First-principles data

Pd₃NiSi₄ in R3 / MACE-MPA-0 (machine-learned potential) / volume 13.5 Å³ per atom
chalcopyrite CuAlSe₂ in I4̄2d / DFT-PBE / volume 22.3 Å³ per atom [measured: volume = 21.54 Å³/atom (diffraction)]
As₂Sn₂O₇ in Fd3̄m / DFT-r2SCAN / volume 12.2 Å³ per atom
Cs₂Ni₂Cl₃I₃ in Cm, +0.5% uniaxial strain along [001] / DFT-PBE / volume 35.1 Å³ per atom
Ba₃La₂Bi₃ in P4̄m2 / DFT-PBE / volume 41.7 Å³ per atom
ordered Sn₀.₅Si₀.₅O₂ in Cmmm, -0.8% biaxial strain in the (100) plane / CHGNet 0.3.0+D3(BJ) (machine-learned potential) / volume 9.9 Å³ per atom
Ga₄Al₄As₇Sb in Pm, -1% uniaxial strain along [001] / GFN1-xTB (tight binding) / volume 23.3 Å³ per atom
MoBr₃ in P6₃/mcm, +0.8% biaxial strain in the (10-10) plane / PBE+D3(BJ) / volume 28.3 Å³ per atom [measured: unstrained MoBr3 (Pmmn): volume = 28.70 Å³/atom (298 K, diffraction)]
Co₂NiSi₆ in I4/mmm / PET-OMAD-S (machine-learned potential) / volume 12.6 Å³ per atom
Mg₃Zn₃W₂N₈ in Pm, +3% biaxial strain in the (001) plane / SevenNet-l3i5 (machine-learned potential) / volume 13.4 Å³ per atom
MnFe in Pm3̄m / DFT-PBE / volume 11.1 Å³ per atom
In₂GeSiO₇ in Cm, +1.5% biaxial strain in the (100) plane / DFT-r2SCAN / volume 12.6 Å³ per atom
YSc₂In₂N₅ in Imm2 / DFT-PBEsol / volume 12.3 Å³ per atom
MgAl in R-3m, +1.5% uniaxial strain along [1-100] / EAM (force field) / volume 19.3 Å³ per atom
InAl₂P₃ in P3m1 / MACE-MPA-0+D3(BJ) (machine-learned potential) / volume 21.9 Å³ per atom
Al₂B₂N₃As in R3m, at 3 GPa / PBE+D4 / volume 9.9 Å³ per atom
NbWMo2Se8 in Pmm2, -1.5% biaxial strain in the (010) plane / GFN1-xTB (tight binding) / volume 18.4 Å³ per atom
Zn₃GeO₄ in Cm, at 2 GPa / PBE+D3 / volume 12.8 Å³ per atom
ordered Mg₀.₅Hg₀.₅O in P3m1 / PET-OMat-S (machine-learned potential) / volume 15.0 Å³ per atom
NaCu3OS in R3m / PBE+U+D3(BJ) / volume 18.0 Å³ per atom
half-Heusler IrMnSb in F-43m, +0.75% biaxial strain in the (111) plane / DFT-PBEsol / volume 18.4 Å³ per atom
rhombohedral BaTiO₃ in R3m, +2% uniaxial strain along [0001] / DFT-PBE / volume 13.8 Å³ per atom [measured: unstrained BaTiO3 (R3m): volume = 12.83 Å³/atom (diffraction)]
CdIn₂Se₄ in C2 / DFT-PBE / volume 30.4 Å³ per atom
In₂O₃ in P3₁21 / DFT-PBEsol / volume 12.2 Å³ per atom [measured: In2O3 (R-3c): volume = 12.61 Å³/atom (diffraction)]
InGa₂As₃ in P6₃mc / r2SCAN+D3(BJ)-ATM / volume 24.3 Å³ per atom
SnCSi₂O₈ in P3m1, at 3 GPa / DFT-PBEsol / volume 17.1 Å³ per atom
Mg₄Zn₃O₇ in R3m / PET-OMat-S+D3(BJ) (machine-learned potential) / volume 9.6 Å³ per atom
TaVCN in Cm / DFT-PBE / volume 10.2 Å³ per atom
HfVO₄ in Pc / DFT-PBEsol / volume 10.4 Å³ per atom
alpha-CTa₂ / DFT-PBEsol / volume 13.6 Å³ per atom [measured: volume = 13.77 Å³/atom (293 K, diffraction)]
Ga2AlB3N6 in Amm2 / PBE+D3(BJ) / volume 11.6 Å³ per atom
cubic perovskite PbMoO3 in Pm-3m, at 6 GPa / DFT-PBE / volume 12.6 Å³ per atom